Calculated properties

CsKH2I4 (I422, tetragonal) | SCAN | calculated band gap E_g: 4.2 eV
MnCl2 (P4/nbm, tetragonal) | DFT-HSE06 | calculated band gap E_g: 4.4 eV
In4B2N4AsP (Cm) | DFT-HSE06 | calculated band gap E_g: 0.4 eV
Ba2OTe (P4/nmm), -3% biaxial strain in the (001) plane, other dimensions held | rSCAN | calculated band gap E_g: 2.1 eV [measured: Ba2OTe (P4/nmm): optical gap = 2.93 eV (for light polarised perpendicular to c, at an unstated temperature, by optical absorption, on a thin flake of a single crystal)]
Li2Ta2Se3S (P3m1) | DFT (LDA) | calculated band gap E_g: 0.7 eV
Cu2CdTiSeS3 (P1, triclinic) | DFT (LDA) | calculated band gap E_g: 0.6 eV
CuRh5Al9 (R3, rhombohedral) | DFT-HSE06 | calculated band gap E_g: 0.0 eV
CaPdGe (P21/c, monoclinic), on the lattice of CaPdSi | AM05 | calculated band gap E_g: 0.0 eV
Zr4FeCu3 (P4/mmm, tetragonal) | DFT (LDA) | calculated band gap E_g: 0.0 eV
SnSi3As4S4 (P1, triclinic) | rev-vdW-DF2 | calculated band gap E_g: 0.8 eV
ScBi2S4 (R-3m, rhombohedral) | DFT (LDA) | calculated band gap E_g: 0.0 eV
Ni2AuCuSn4 (P312, trigonal) | DFT-HSE06 | calculated band gap E_g: 0.0 eV
PbAu2GeO4 (I222, orthorhombic) | DFT-HSE06 | calculated band gap E_g: 2.1 eV
LiLuS2 (R-3m) | DFT-HSE06 | calculated band gap E_g: 3.0 eV
BaCu2O2 (I41/amd, tetragonal), +1% biaxial strain in the (001) plane | optB86b-vdW | calculated band gap E_g: 1.4 eV
PdSiSe3 (C2/m, monoclinic), +1% uniaxial strain along [100] | r2SCAN+rVV10 | calculated band gap E_g: 1.1 eV